## TaCuAl4 (space group No. 123)
MACE-MPA-0 (machine-learned potential) results
lowest optical phonon at the zone centre (negative if imaginary): 125.7 cm⁻¹

## MoNi2Al (space group No. 194)
DFT-LDA results
remark: doubtful: it includes the strain energy of another functional's geometry
formation energy: -0.23 eV per atom

## TiRhAg2 (space group No. 139), under 4.5 GPa pressure
rev-vdW-DF2 results
lowest optical phonon at the zone centre (negative if imaginary): 89.97 cm⁻¹

## AgCuTl2S4 (space group I-42m), +3.6% biaxial strain in the (001) plane
r²SCAN results
lowest optical phonon at the zone centre (negative if imaginary): 43.78 cm⁻¹

## Ta2O5 (space group No. 65), under 6 GPa pressure
GGA-PBEsol results
bulk modulus: 256 GPa

## bixbyite Ga2O3
GGA-PBEsol results
volume: 10.0 Å³ per atom
expt.: Ga2O3 (C2/m): volume = 10.44 Å³/atom (273 K, diffraction)

## CdAt3 (space group C2)
r²SCAN results
remark: without LO-TO splitting
highest zone-center phonon: 135 cm⁻¹

## SrB2ZrS3O3 (space group P1)
PBE0-1/3 results
elastic Debye temperature: 392.4 K

## LaZnGa2 (space group No. 123)
GGA-PBEsol results
calculated band gap: 0.00 eV

## MgRuGa (space group No. 47), biaxial ε_∥ = +1.6%, (100) plane
optB88-vdW results
volume: 18.7 Å³ per atom

## MgLa2SnO6 (space group No. 148), +1.6% [0001] uniaxial strain
HISS results
lowest optical phonon at the zone centre (negative if imaginary): -56.52 cm⁻¹

## ZnIr2Ga (space group No. 225)
rev-vdW-DF2 results
lowest optical phonon at the zone centre (negative if imaginary): 130.2 cm⁻¹